Calculated properties

NaTmO2 (C2/c); r2SCAN; average volume per atom: 12.9 A^3/atom
ThZrSb (P4/nmm); r²SCAN+rVV10; average volume per atom: 26.9 A^3/atom
cubic scandium(III) nitride; PBE; average volume per atom: 11.5 A^3/atom; vs experiment: volume 10.94 Å³/atom (diffraction)
MnNi2Zn2 (P4/m); r2SCAN; average volume per atom: 12.1 A^3/atom
iron(III) oxide-hydroxide (FeO(OH)) (R3m); r²SCAN+rVV10; average volume per atom: 9.2 A^3/atom; vs experiment: FeO(OH) (Cmc21): volume 9.32 Å³/atom (diffraction)
TiMnPd2 (P4/mmm); r2SCAN; average volume per atom: 14.8 A^3/atom
SrMgTl (Imm2); r2SCAN; average volume per atom: 30.7 A^3/atom
potassium lithium molybdate (KLiMoO4) (P63); PBE; average volume per atom: 18.3 A^3/atom